First-principles data

BaMn$_{2}$O$_{3}$ [Cmmm] by DFT (PBEsol) → electronic density of states near the Fermi level (within about 0.2 eV) 0.365 states/eV per atom, spin polarization ratio near the Fermi energy -29.23 %, largest atomic spin magnetic moment 3.355 Bohr magnetons; vs lab value: BaMn2O3 (monoclinic low-temperature antiferromagnetic phase, C2/m): ordered moment = 4.7 μB (for Mn, neutron powder diffraction)
Sr$_{2}$AlTaTe$_{6}$ [C2/m] by r2SCAN meta-GGA (remark: doubtful) → electronic density of states near the Fermi level (within about 0.2 eV) 0.186 states/eV per atom
CuO (copper monoxide) [P4$_{2}$/mmc], -4.5% biaxial strain in the (001) plane by DFT (PBE) → electronic density of states near the Fermi level (within about 0.2 eV) 0.599 states/eV per atom, average Fermi velocity 2.768 10⁵ m/s
PtPb$_{4}$ [P4/nbm], at 1.5 GPa by DFT (PBE) (remark: doubtful: the k-mesh, or the interpolation on it, may be too coarse) → electronic density of states near the Fermi level (within about 0.2 eV) 0.488 states/eV per atom
tetragonal lanthanum carbide [I4/mmm], at 4 GPa by DFT (PBE) → electronic density of states near the Fermi level (within about 0.2 eV) 0.333 states/eV per atom, average Fermi velocity 7.348 10⁵ m/s, direction-averaged Drude plasma frequency 5.756 eV, ab-plane unscreened plasma frequency 5.334 eV, ω$_{p}$ ∥ c 6.520 eV, orientation-averaged ρλ product 12.24 10⁻¹⁶ Ω m²
Sr$_{2}$NbTiO$_{6}$ [P4/mmm] by AM05+U → electronic density of states near the Fermi level (within about 0.2 eV) 0.191 states/eV per atom
Ta$_{2}$Ti$_{2}$CN$_{3}$ [Pmm2] by rSCAN → electronic density of states near the Fermi level (within about 0.2 eV) 0.386 states/eV per atom
CaPd2Ge2 [I4/mmm], at 8 GPa by revTPSS → electronic density of states near the Fermi level (within about 0.2 eV) 0.517 states/eV per atom
InSn [Cmme], at 1 GPa by rev-vdW-DF2 → electronic density of states near the Fermi level (within about 0.2 eV) 0.480 states/eV per atom, average Fermi velocity 10.40 10⁵ m/s
α-titanium [P6$_{3}$/mmc] by vdW-DF2 → electronic density of states near the Fermi level (within about 0.2 eV) 1.156 states/eV per atom
Se (elemental selenium) [Pmma], +1.5% biaxial strain in the (001) plane by r2SCAN+D3(BJ) → electronic density of states near the Fermi level (within about 0.2 eV) 0.465 states/eV per atom, average Fermi velocity 10.19 10⁵ m/s, mean biaxial stress (tension positive) 2.112 GPa
full-Heusler MnFe$_{2}$Si by r2SCAN meta-GGA (remark: not the ground state) → electronic density of states near the Fermi level (within about 0.2 eV) 0.927 states/eV per atom, average Fermi velocity 2.567 10⁵ m/s, spin polarization ratio near the Fermi energy -20.75 %, largest atomic spin magnetic moment 2.246 Bohr magnetons
VNbCN [P-6m2] by DFT (PBE) → electronic density of states near the Fermi level (within about 0.2 eV) 0.535 states/eV per atom, average Fermi velocity 4.538 10⁵ m/s
ordered Hf$_{0.8}$Zr$_{0.2}$N [I4/mmm] by revTPSS → electronic density of states near the Fermi level (within about 0.2 eV) 0.306 states/eV per atom
Sr (strontium) [P6$_{3}$/mmc] by DFT-LDA → electronic density of states near the Fermi level (within about 0.2 eV) 1.190 states/eV per atom, average Fermi velocity 2.153 10⁵ m/s
Co2Cu [I4/mcm], at 12 GPa by DFT-LDA → electronic density of states near the Fermi level (within about 0.2 eV) 1.149 states/eV per atom, spin polarization ratio near the Fermi energy -70.54 %, largest atomic spin magnetic moment 1.583 Bohr magnetons
ZrSb$_{2}$ (zirconium diantimonide) [Fddd], -1.5% biaxial strain in the (100) plane by DFT (PBE) → electronic density of states near the Fermi level (within about 0.2 eV) 0.641 states/eV per atom, mean biaxial stress (tension positive) -2.632 GPa
ZrSiCSn [Pmm2], on the lattice of GeSiCSn by LAK → electronic density of states near the Fermi level (within about 0.2 eV) 0.555 states/eV per atom, average Fermi velocity 3.694 10⁵ m/s
RhCo [P-6m2] by DFT (PBEsol) → electronic density of states near the Fermi level (within about 0.2 eV) 1.148 states/eV per atom, average Fermi velocity 3.466 10⁵ m/s, spin polarization ratio near the Fermi energy -15.83 %, largest atomic spin magnetic moment 1.899 Bohr magnetons
MnIrGa$_{2}$ [P4/mmm] by DFT (PBEsol) → electronic density of states near the Fermi level (within about 0.2 eV) 0.387 states/eV per atom, average Fermi velocity 5.626 10⁵ m/s, spin polarization ratio near the Fermi energy -12.64 %, largest atomic spin magnetic moment 2.393 Bohr magnetons
CoV$_{2}$Se$_{4}$ [C2/m], +2% uniaxial strain along [100] by r2SCAN meta-GGA → electronic density of states near the Fermi level (within about 0.2 eV) 0.661 states/eV per atom, strain energy 2.642 meV/atom, applied uniaxial stress (σ > 0 for tension) 2.437 GPa
ordered Si$_{0.5}$Ge$_{0.125}$Sn$_{0.375}$ [Cm] by DFT (PBE) → electronic density of states near the Fermi level (within about 0.2 eV) 0.120 states/eV per atom
ZnNiTe$_{2}$ [P-3m1] by DFT (PBEsol) → electronic density of states near the Fermi level (within about 0.2 eV) 0.580 states/eV per atom, average Fermi velocity 6.137 10⁵ m/s
CeZrNi4 [F-43m], -3% biaxial strain in the (001) plane by DFT (PBEsol) → electronic density of states near the Fermi level (within about 0.2 eV) 1.443 states/eV per atom, strain energy 18.17 meV/atom, mean biaxial stress (tension positive) -7.152 GPa
Ba2CdGeO5 [Pmm2], at 6 GPa by DFT (PBE) → electronic density of states near the Fermi level (within about 0.2 eV) 0.157 states/eV per atom
Cu3Au-type TiPt$_{3}$ by rSCAN (remark: doubtful) → electronic density of states near the Fermi level (within about 0.2 eV) 0.317 states/eV per atom, average Fermi velocity 2.867 10⁵ m/s
Ir2P [Fm-3m] by AM05 → electronic density of states near the Fermi level (within about 0.2 eV) 0.296 states/eV per atom, average Fermi velocity 9.998 10⁵ m/s, Voigt–Reuss–Hill shear modulus 104.6 GPa, VRH Young's modulus 282.0 GPa, elastic constant C$_{11}$ 640.8 GPa, elastic constant C$_{12}$ 144.8 GPa
1T-tantalum(IV) selenide [P-3m1], -1% biaxial strain in the (0001) plane by optB88-vdW → electronic density of states near the Fermi level (within about 0.2 eV) 0.555 states/eV per atom, average Fermi velocity 4.861 10⁵ m/s, strain energy 1.791 meV/atom, mean biaxial stress (tension positive) -1.467 GPa
ordered TiSi$_{0.75}$Ge$_{0.25}$ [P2/m] by r2SCAN meta-GGA → electronic density of states near the Fermi level (within about 0.2 eV) 0.492 states/eV per atom
Al$_{2}$NP [P-4m2], on the lattice of Ga2NP by RPBE (remark: doubtful) → electronic density of states near the Fermi level (within about 0.2 eV) 0.053 states/eV per atom
B2 AlRu [Pm-3m], -1% uniaxial strain along [111] by DFT (PBEsol) → electronic density of states near the Fermi level (within about 0.2 eV) 0.766 states/eV per atom, average Fermi velocity 5.726 10⁵ m/s, strain energy 1.519 meV/atom, applied uniaxial stress (σ > 0 for tension) -3.622 GPa
V$_{2}$NbN$_{3}$ [P-6m2] by DFT (PBE) (remark: doubtful) → electronic density of states near the Fermi level (within about 0.2 eV) 0.164 states/eV per atom